Simulation summary

DFT-r2SCAN run on LiTa₃Rh₄Sb₄ (I-42m) finished: energy separation between the two highest valence bands = 0.04 eV
r2SCAN+U run on FeVO₄·H₂O (P-1) finished: number of electrons in occupied 1s states per H atom = 0.3, centroid of the occupied H 1s PDOS (E_VBM = 0) = -7.17 eV
DFT-r2SCAN run on YTiGe (P4/nmm) finished: fractional change in magnetic moment per fractional change in volume = 0.41, inverse volume compressibility = 91.8 GPa
DFT-r2SCAN run on Mg₃Pd₂Au₃ (Pmmm) finished: ΔE_f = -0.6 eV/atom
DFT-r2SCAN run on Bi₁₄Mo₅O₃₆ (C2) finished: DOS effective mass m_d* of the conduction band = 5.2 m0, effective density of states for electrons at T = 300 K = 3e+20 cm⁻³, energy difference between the first and second conduction bands = 0.00 eV, hole effective mass = 18 m0, valence-band density-of-states effective mass = 15 m0, N_v at 300 K = 1.5e+21 cm⁻³
DFT-r2SCAN run on Ho₃Os₄Si₁₃ (Pm-3n) finished: N(E_F) including spin-orbit coupling = 0.28 per eV per atom
DFT-HSE06 run on C₈H₈Br₂ (P2₁/c) finished: calculated electronic band gap = 3.9 eV
r2SCAN+U+rVV10 run on C₉H₁₀CoO₉ (P-1) finished: magnetic moment = 0.0 Bohr magnetons per atom
r2SCAN+rVV10 run on Bi₄As₃Se (Pm) finished: volume per atom = 28 Å^3/atom
DFT-r2SCAN run on MgFeRuP₂ (I-4m2) finished: shear modulus = 69.9 GPa, E = 181 GPa, Poisson's ratio (μ) = 0.29, mass per unit volume = 5.79 g/cm^3, inverse volume compressibility = 144 GPa, universal anisotropy = 0.31
DFT-r2SCAN run on Cs₂LiRh₃F₁₂ (R-3m) finished: shear modulus = 24.9 GPa, E = 63.7 GPa, Poisson's ratio (μ) = 0.28, mass per unit volume = 4.83 g/cm^3, inverse volume compressibility = 47.6 GPa, universal anisotropy = 0.56
r2SCAN+U shifted to the HSE06 gap run on MnSbO₄ (Cmmm) finished: refractive index n (λ → ∞) = 2.04, ε_∞ = 4.16, real part of the complex refractive index at 589 nm = 2.10, long-wavelength Δn = 0.268, double refraction for 589 nm light = 0.288, Abbe's number = 24
DFT-r2SCAN run on YMg₂Cu₉ (P6₃/mmc) (remark: metallic, and in good metals electrons carry most of the heat) finished: ratio of bulk to shear moduli (K/G) = 2.43, longitudinal speed of sound = 5.03 km/s, transverse sound velocity = 2.60 km/s, average speed of sound = 2.91 km/s, Debye temperature θ_D = 357 K, amorphous limit of the lattice thermal conductivity = 0.97 W/(m·K) [measured: Debye temperature = 320 K (calorimetric, linear fit of C/T against T^2 below 9 K)]
r2SCAN+rVV10 shifted to the HSE06 gap run on Mo₃S₇Cl₄ (P2₁/c) finished: calculated offset of the absorption onset above the band gap = 0.23 eV, threshold energy for direct absorption of 10 per micrometer = 3.40 eV, 589 nm absorption coefficient due to k-conserving transitions = 0.00 per μm, ideal solar cell efficiency η (thickness L = 0.5 μm, direct absorption) = 5.8 %
r2SCAN with spin–orbit coupling run on C₆H₁₀N₂O₂ (P-1) finished: valence-band spin splitting = 0.00 meV, VB spin-splitting coefficient α = 0.00 eV Å, spin-splitting energy ΔE (CB) = 0.00 meV, spin-splitting coefficient α for conduction electrons = 0.00 eV Å
DFT-r2SCAN run on Ba₃Rh₇P₂ (R-3m) (remark: metallic, and in good metals electrons carry most of the heat) finished: ratio of bulk to shear moduli (K/G) = 2.37, longitudinal speed of sound = 4.18 km/s, transverse sound velocity = 2.17 km/s, average speed of sound = 2.43 km/s, Debye temperature θ_D = 270 K, amorphous limit of the lattice thermal conductivity = 0.66 W/(m·K)
r2SCAN+U+rVV10 run on CsMoCl₆ (R3m) finished: effective mass of electrons = 5.10 m0
r2SCAN+rVV10 run on PtGeS4 (P2/m) finished: electron mass in a direction 2° away from the perpendicular to the b–c plane = 0.48 m0, electron effective mass along the b axis = 0.71 m0, effective mass of electrons at an angle of 2° to the crystallographic c axis = 0.86 m0
DFT-r2SCAN run on Mg3IrZn2 (P2/m) finished: 46 component of the elastic stiffness tensor in Voigt notation = 0.1 GPa
r2SCAN with spin–orbit coupling run on Na₃BiMg₂O₆ (C2/m) finished: valence-band spin splitting = 0.00 meV, VB spin-splitting coefficient α = 0.00 eV Å, spin-splitting energy ΔE (CB) = 0.00 meV, spin-splitting coefficient α for conduction electrons = 0.00 eV Å
DFT-r2SCAN run on Pd₆ZnSb₂ (P-62m) finished: average imaginary part of the interband relative permittivity (800–2500 nm) = 31
r2SCAN+rVV10 run on Sr₂MnInSe₅ (Cmc2₁) finished: volume per atom = 27 Å^3/atom
DFT-r2SCAN run on NbPdCu (I4mm) finished: imaginary dielectric function ε_2 (interband only) at 3 eV = 13, imaginary dielectric function ε_2 (interband only) at 5 eV = 8.0
r2SCAN+rVV10 run on FrGdSe₄ (P4/nbm) finished: in-plane (ab) electron effective mass = 0.38 m0, electron mass parallel to the c-axis = 2.4 m0